First-principles data

| Compound | Symmetry | System | Theory | Remark | Result | measured |
|---|---|---|---|---|---|---|
| Pt3NiGe2Si2 | Pm | +1.2% (001) biaxial strain | PET-OMat-S (machine-learned potential) | - | volume 15 Å³ per atom | - |
| CoZnO3 | R-3 | - | r²SCAN | - | net moment 0.2 μB per atom | - |
| Sr2NiTeO6 | I4/m | uniaxial [001] strain of -0.5% | GGA-PBE | not the ground state | volume 13 Å³ per atom | unstrained Sr2NiTeO6 (C2/m): volume = 12.34 Å³/atom (diffraction) |
| HfTi3O8 | Pm | - | GGA-PBEsol | - | calculated band gap 2.9 eV | - |